{"compound": "Gd₂O₃ (gadolinium oxide)", "space_group": "P3̄m1, #164", "system": "lattice parameters set to La₂O₃ values", "method": "DFT (PBE)", "mean distance to the nearest neighbour [Å]": 2.439, "mean distance from the Gd site to its 7 nearest neighbours [Å]": 2.539}
{"compound": "Sr₂CrVO₆ (strontium chromium vanadium oxide)", "space_group": "P4/mmm, #123", "system": "P4/mmm ordering, 33% unlike pairs", "method": "PET-OMat-S (machine-learned potential)", "volume [Å³ per atom]": 12}
{"compound": "AlSb (aluminum antimonide)", "method": "DFT (PBEsol)", "static permittivity": 13, "expt.": "static permittivity = 12.04"}
{"compound": "In3Al2BP6", "space_group": "Cm", "method": "DFT (PBE)", "energy of formation [eV per atom]": -0.2}